Simulation summary

HfSiO4 (C2)
functional: DFT-PBEsol
remark: without LO-TO splitting
highest-frequency Γ mode without LO–TO splitting: 1146 cm⁻¹
expt.: HfSiO4 (I41/amd): highest zone-centre phonon = 1018 cm⁻¹ (Raman spectroscopy)

hexagonal diamond Si (P63/mmc), -0.5% uniaxial strain along [1-100]
functional: DFT (LDA)
remark: without LO-TO splitting
highest-frequency Γ mode without LO–TO splitting: 516 cm⁻¹
expt.: unstrained Si (4-layer polytype, P63/mmc): highest zone-centre phonon = 516 cm⁻¹ (powder, Raman at room temperature)

Ni4AuAgSn4 (Pm)
functional: SevenNet-l3i5 (machine-learned potential)
remark: without LO-TO splitting
highest-frequency Γ mode without LO–TO splitting: 218 cm⁻¹

RbN2 (I4/mmm)
functional: DFT (r2SCAN)
remark: without LO-TO splitting
highest-frequency Γ mode without LO–TO splitting: 2003 cm⁻¹

YGaAl2N4 (Cm)
functional: DFT-PBEsol
remark: without LO-TO splitting
highest-frequency Γ mode without LO–TO splitting: 719 cm⁻¹

SrGa2HfO6 (Imm2)
functional: SevenNet-0 (machine-learned potential)
remark: without LO-TO splitting
highest-frequency Γ mode without LO–TO splitting: 685 cm⁻¹

MoS2, two-dimensional crystal, both in-plane lattice constants changed by +4.5%
functional: non-SCC DFTB+LJ (tight binding)
remark: without LO-TO splitting
highest-frequency Γ mode without LO–TO splitting: 680 cm⁻¹

Ti2InCN2 (Cm)
functional: PET-OMat-S (machine-learned potential)
remark: without LO-TO splitting
highest-frequency Γ mode without LO–TO splitting: 653 cm⁻¹

MnFeGe2 (P6/mmm)
functional: PET-OMat-S (machine-learned potential)
remark: without LO-TO splitting
highest-frequency Γ mode without LO–TO splitting: 351 cm⁻¹

Ta2MoIn (Fm-3m)
functional: DFT-PBE
remark: without LO-TO splitting
highest-frequency Γ mode without LO–TO splitting: 189 cm⁻¹

anatase TiO2 (I41/amd), +3% shear strain between [100] and [001]
functional: GFN1-xTB (tight binding)
remark: without LO-TO splitting
highest-frequency Γ mode without LO–TO splitting: 546 cm⁻¹
expt.: unstrained TiO2 (anatase, I41/amd): highest zone-centre phonon = 639 cm⁻¹ (powder, Raman)

HgTlTe (Pnma)
functional: DFT-PBEsol
remark: without LO-TO splitting
highest-frequency Γ mode without LO–TO splitting: 96 cm⁻¹

La3Tl (Pm-3m)
functional: DFT-PBE
remark: without LO-TO splitting
highest-frequency Γ mode without LO–TO splitting: 100 cm⁻¹

InGaPAs (P-4m2), (110) biaxial strain, ε_∥ = -3.6%, ε_⊥ = 0
functional: DFT-PBE
remark: without LO-TO splitting
highest-frequency Γ mode without LO–TO splitting: 354 cm⁻¹

Ca2NCl (R-3m), -3% uniaxial strain along [0001]
functional: DFT-PBEsol
remark: without LO-TO splitting
highest-frequency Γ mode without LO–TO splitting: 427 cm⁻¹

Ga2AlN2P (P3m1)
functional: MACE-MPA-0 (machine-learned potential)
remark: without LO-TO splitting
highest-frequency Γ mode without LO–TO splitting: 582 cm⁻¹